Compound & Symmetry & System & Functional & Remark & Result & observed \\
\hline
aluminium arsenide (AlAs) & - & (110)-cut slab, ca. 14 Å thick, outermost arsenic exchanged for antimony & DFT-PBE & - & electron affinity 4.24 eV & - \\
BN & P-6m2 & sheet, 3 layers & HSE06@PBE & - & ionization potential 6.59 eV & - \\
tetragonal RhPtAl$_{2}$(110) & P4/mmm, No. 123 & t$_{film}$ = 6.6 Å & DFT-PBEsol & - & work function 4.92 eV & - \\
tetragonal Ba$_{4}$Zr$_{2}$SnPbO$_{12}$ & I4/mmm, No. 139 & - & MACE-MPA-0 (machine-learned potential) & - & bulk modulus 131 GPa & - \\
B1 lanthanum monosulphide & - & - & PET-OMAD-S (machine-learned potential) & - & volume 24.7 Å³ per atom & volume 25.08 Å³/atom (diffraction) \\
LiInBr2I2 & P2/m & Zn substituting for In, 1 in 4 & PBE+D3(BJ) & - & substitution energy 1.48 eV & - \\
Nb4Se3S5 & - & sheet & DFT-PBEsol & doubtful: the cell and its end members may not have kept one structure & energy of mixing from NbS2 and NbSe2 as such sheets -5.084 meV/atom & - \\
cubic diamond (carbon) & - & (111) surface, H-passivated thin film, t = 4.1 Å & DFT-r2SCAN & - & distance between the film's outermost nuclei other than H 2.527 Å; shortest distance between two atoms other than H 1.533 Å & - \\
tetragonal TeMoO$_{6}$ & P4/mmm, No. 123 & - & PET-MAD-S 1.6 (machine-learned potential) & - & volume 13.6 Å³ per atom & - \\
La4ZrSi2O12 & R-3 & - & DFT-PBEsol & doubtful: the cell and its end members may not have kept one structure & energy of mixing from La4Zr3O12 and La4Si3O12 in the R-3 structure 6.993 meV/atom & - \\
Ga5P2As3 & Imm2 & (100) surface, 5.9 Å film & DFT-PBE & doubtful: it includes the strain energy of another functional's geometry & surface energy 0.70 J/m² & - \\
MoSi2 & - & (001) film, about 8 Å thick, with Ge for the outermost Si & DFT-PBE & - & work function 4.42 eV & - \\